Computed values

the (2 1 1) TaMnCo₄ surface [F4̄3m, cubic] was studied in DFT-r2SCAN, where its surface energy equals 2.74 J/m².

KPF₆ [Fm3̄m, cubic] was studied in DFT-HSE06, where its calculated least direct gap equals 9.52 eV.

The (10-11) surface of V3Cr2Ga [P-3m1] (no spin) was studied in DFT-PBEsol, where its surface energy equals 3.04 J/m².

Within DFT-r2SCAN, LaNi₃Rh₂ [Cmmm, orthorhombic] is found to have a shear modulus of 68 GPa and a Young's modulus of 179 GPa.

Ag₂BeSnTe₄ [I4̄2m, tetragonal] was studied in DFT-HSE06, where its calculated least direct gap equals 0.30 eV.

Within r2SCAN+U, CsCrF₄ [P6̄2m, hexagonal] is found to have a density of 4.18 g/cm³ and an energy above competing phases of -23 meV/atom.

Li₂Ti₆O₁₃ [C2/m, monoclinic] was studied in an optimally tuned hybrid, where its calculated band gap equals 4.99 eV. Experiment gives it a band gap of 3.52 eV (powder).

the (101̄1) V₄Al₂CN surface [P3̄m1, trigonal] was studied in DFT-r2SCAN, where its surface energy equals 2.34 J/m².